Simulation summary

Formula & Symmetry & Case & Functional & Remark & Result & measured \\
\hline
CeO (cerium monoxide) & Fm$\bar{3}$m & -1% isotropic strain within the (111) plane & PBE & doubtful & electronic DOS in a window of about ±0.2 eV centered on the Fermi energy 2.497 states/eV per atom & - \\
CsKGe$_{2}$Br$_{6}$ & Pm & using the CsRbGe$_{2}$Br$_{6}$ cell parameters & PBEsol & - & CBM effective mass 0.55 mₑ & - \\
pyrargyrite (silver orthothioantimonite) & - & -1.2% isotropic strain within the (0001) plane & PET-OMat-S+D3(BJ) (machine-learned potential) & - & total energy per atom referenced to zero strain 0.449 meV/atom; mean biaxial stress (tension positive) -0.244 GPa & - \\
Ga$_{6}$Se$_{5}$S & Cm & - & LDA & - & CBM effective mass 0.12 mₑ & - \\
delafossite-type copper tantalum nitride & - & +0.8% isotropic strain within the (10$\bar{1}$0) plane & PBE & - & volume 12.8 Å^3/atom & unstrained CuTaN2 (R-3m): volume = 12.38 Å³/atom (293 K, diffraction) \\
GaBNP & P$\bar{6}$m2 & - & PBE+D3(BJ) & - & volume 16.1 Å^3/atom & - \\
wurtzite MgO & P63mc & - & SevenNet-0 (machine-learned potential) & - & energy relative to the rock-salt phase 79.00 meV/atom & - \\
Cu$_{2}$SiO$_{4}$ & I$\bar{4}$2m & - & SevenNet-l3i5 (machine-learned potential) & not the ground state & volume 11.8 Å^3/atom & - \\
In$_{2}$SSe$_{2}$ & P$\bar{3}$m1 & - & PBE+D3(BJ) & - & second-order elastic constant C$_{44}$ 7.40 GPa; Poisson's ratio ν$_{H}$ in the Hill approximation 0.304 & - \\
BeTeO$_{4}$ & I$\bar{4}$ & +3.6% [100]/[001] shear strain & PBEsol & - & total energy per atom referenced to zero strain 1.032 meV/atom; τ 0.629 GPa & - \\
Ba2CoMoO6 & Fm-3m & +1% biaxial strain in the (001) plane & r2SCAN & - & spin polarization P close to the Fermi level -100 %; max. atomic spin moment m$_{s}$ 2.724 μB & unstrained Ba2CoMoO6 (Fm-3m): ordered moment = 2 μB (for Co, 4 K, neutron diffraction) \\
zinc-blende gallium mononitride & F$\bar{4}$3m & ε_[111] = +3%, uniaxial & Tersoff (force field) & - & total energy per atom referenced to zero strain 10.04 meV/atom; longitudinal stress in uniaxial tension (+) or compression (−) 9.477 GPa & - \\
AlBN$_{2}$ & R3m & +1% isotropic strain within the (0001) plane & PET-OMat-S (machine-learned potential) & without LO-TO splitting & top zone-centre optical mode 998 cm⁻¹ & - \\
TiSiO$_{4}$ (titanium orthosilicate) & F$\bar{4}$3m & - & MACE-MPA-0+D3(BJ) (machine-learned potential) & - & modulus of rigidity (Hill average) 25.99 GPa; isotropic Young's modulus in the Voigt–Reuss–Hill (VRH) scheme 72.10 GPa; second-order elastic constant C$_{11}$ 127.8 GPa; second-order elastic constant C$_{12}$ 95.69 GPa; second-order elastic constant C$_{44}$ 35.92 GPa; Poisson's ratio ν$_{H}$ in the Hill approximation 0.387 & - \\
CaAl$_{2}$HfO$_{6}$ (calcium aluminum hafnium oxide) & Pmma & Pmma chemical order, 67% hetero-pairs & SevenNet-0 (machine-learned potential) & - & heat of formation -3.14 eV/atom & - \\
MgZn$_{3}$O$_{4}$ (magnesium zinc oxide) & P3m1 & - & LDA & - & hole effective mass m$_{h}$* harmonically averaged over directions 0.657 mₑ & - \\